DFT results

Mg6SSe2Te3 [Pm]; PBEsol+SOC; calculated energy gap: 1.74 eV
ordered Cs1.5K0.5S [#115]; DD-PBE0; calculated energy gap: 3.87 eV
NbTl2FrS4 [#121], uniaxial strain ε = +0.8% along [110]; r²SCAN+D3(BJ)-ATM; calculated energy gap: 2.83 eV
GaNi2Ti3 [#123], at the lattice parameters of Sc3Ni2Ga; WC; calculated energy gap: 0.00 eV
Si2CSn [#42], (010)-plane biaxial strain: -3%; SCAN; calculated energy gap: 0.00 eV
CdSbP [C2], +1.5% uniaxial strain along [100], other dimensions held; r²SCAN; calculated energy gap: 0.44 eV
PdPtAgGa [I4/mmm], +1% biaxial strain in the (001) plane; r²SCAN; calculated energy gap: 0.00 eV
Sr5Se3STe [#8]; BEEF-vdW; calculated energy gap: 2.31 eV
Ti3Se2S4 [#12]; r²SCAN; calculated energy gap: 0.00 eV
NiPtAu8 [P4/m]; HSE06; calculated energy gap: 0.00 eV
8H-SiC [#186], uniaxial strain ε = +3% along [1-100]; HSE06; calculated energy gap: 2.49 eV; vs lab value: unstrained SiC (8-layer polytype, P63mc): band gap 2.8 eV (optical)
ordered Ge0.5Si1.5C3 [#8], at 10 gigapascals; HSE06; calculated energy gap: 0.00 eV